Simulation summary

## NbSiC2 (P3m1), Ta_{Nb} (site 2 of 2), 1 out of 8
PET-OMat-S (machine-learned potential) results
ΔE_sub: -0.26 eV

## FeTeS (Pmn2_1), (010)-oriented surface, film 19.4 angstroms in thickness
PBEsol results
remark: doubtful
work function Φ: 4.86 eV

## GeBiSbTe4 (R3m), sheet, 1L
PBEsol results
remark: doubtful: it includes the strain energy of another functional's geometry
cleavage energy: 0.16 J/m^2

## Cd3SeTe2 (I-4m2), (100)-oriented surface, film 4.5 angstroms in thickness
AM05 results
E_vac − E_CBM: 3.18 eV

## epsilon-FeSi (P2_13)
PBEsol results
cell parameter a: 4.406 Å
expt.: a = 4.495 Å

## Al2InGa3Sb6 (C2)
PBEsol results
average distance between In and its 6 nearest neighbours: 3.035 Å
average distance between Al and its 6 nearest neighbours: 2.916 Å

## thortveitite-type Mg2As2O7 (C2/m), (110)-oriented surface, film 5.1 angstroms in thickness
r2SCAN results
remark: doubtful: the cells may differ in a second way, such as a distortion that only some of them made, so their differences needn't come from the stated change
computed minimum direct energy gap: 4.126 eV

## Sc5N4P (R-3m), V_{Sc}⁰ (site 3 of 3), 30 atoms per supercell, pure elements as reference
r2SCAN results
defect formation enthalpy ΔH_f: 6.72 eV

## Cu (Fm-3m)
PBE results
remark: doubtful: the k-mesh, or the interpolation on it, may be too coarse
cell parameter a: 3.643 Å
expt.: a = 3.61 Å (fcc, 298 K)

## SnGeSb2Te5 (Cm), (010)-oriented surface, film 9.2 angstroms in thickness
PBEsol results
average nearest-neighbor distance: 2.864 Å
height difference between the highest and lowest nuclei in the film: 6.845 Å
separation of the closest pair of atoms: 2.703 Å

## Ga4As3Sb (R3m)
PBE results
cell parameter a: 4.152 Å
cell length c: 40.69 Å

## CSi3 (R3m), (11-20)-oriented surface, film 8.3 angstroms in thickness
PBE results
density of states N(E) averaged over approximately E_F ± 0.2 eV: 0.283 states/eV per atom

## fcc Ni, V_{Ni}⁰, 27 atoms per supercell, pure elements as reference
PBE results
defect formation enthalpy ΔH_f: 1.51 eV
expt.: Ni (fcc, Fm-3m): vacancy formation energy 1.67 eV

## Sc6Y3GaN10 (Amm2)
PBEsol results
ρ_calc: 5.109 g/cm^3
average nearest-neighbor distance: 2.186 Å
cell parameter a: 4.588 Å
cell length b: 4.585 Å
cell length c: 23.06 Å
average distance between Ga and its 6 nearest neighbours: 2.353 Å

## TiNi2AuZn2 (P4mm), (110) surface, 6.3 Å film
revPBE results
work function Φ: 3.85 eV

## Pd5InAs (P4/mmm)
PBEsol results
cell parameter a: 3.987 Å
cell length c: 6.970 Å
expt.: a = 3.987, c = 6.985 Å (powder XRD)

## MgZnO2 (R3m), (11-20) surface, 6.5 Å film
PBE results
average nearest-neighbor distance: 1.922 Å
height difference between the highest and lowest nuclei in the film: 4.948 Å
separation of the closest pair of atoms: 1.871 Å

## NbOBrI (C2), sheet, 1 layer
PBE results
E_vac − E_CBM: 4.79 eV

## ZrFePdSi2 (I-4m2)
PET-OMat-S (machine-learned potential) results
volume per atom: 14.8 Å³ per atom

## Ti2Cl3Br3 (Cm), sheet, 1 layer
PBE+D3(BJ) results
E_f: -1.50 eV/atom

## Ba2ScTaO6 (Amm2), neutral Cu interstitial, 30-atom cell, from the pure elements
MACE-MPA-0 (machine-learned potential) results
defect formation enthalpy ΔH_f: 4.35 eV

## SnSiGe2 (Pmm2), V_{Si}⁰, 32 atoms per supercell, pure elements as reference
PBEsol results
remark: doubtful
defect formation enthalpy ΔH_f: 1.76 eV

## Be4MnRu (P6_3mc), Ru_{Mn}⁰, 36-site supercell
PBE results
density of states N(E) averaged over approximately E_F ± 0.4 eV: 0.483 states/eV per atom
spin polarisation in the vicinity of the Fermi level: 27.21 %
total magnetic moment per cell: 13.62 μ_B
largest local magnetic moment (spin contribution): 2.544 μ_B

## Ta3C2P (R32)
PBEsol results
E_f: -0.28 eV/atom